## YAB (Al₃B₄O₁₂Y)
DFT (r2SCAN) results
remark: without LO-TO splitting
highest-frequency Γ mode without LO–TO splitting: 1350 cm-1
experiment: highest zone-centre phonon = 1353 cm⁻¹ (powder, IR absorption in KBr)

## Bi₂K₂MgYb (P4̄m2), 600 K
r2SCAN+rVV10 results
lattice thermal conductivity along the a axis: 0.91 W m-1 K-1
lattice thermal conductivity along the b axis: 0.91 W m-1 K-1
κ_lat (c axis): 0.47 W m-1 K-1

## MgZnS2 (Cm)
DFT (r2SCAN) results
highest electromechanical coupling k² in the thickness-shear mode: 2.6 %
largest effective e31 of a substrate-clamped film: 0.26 C/m2
largest energy harvesting figure of merit e31,f²/ε: 1.0 GPa

## Cu₄Si (I4/m)
DFT (r2SCAN) results
energy below which phonons contribute half of the electrical resistivity at 77 K: 15 meV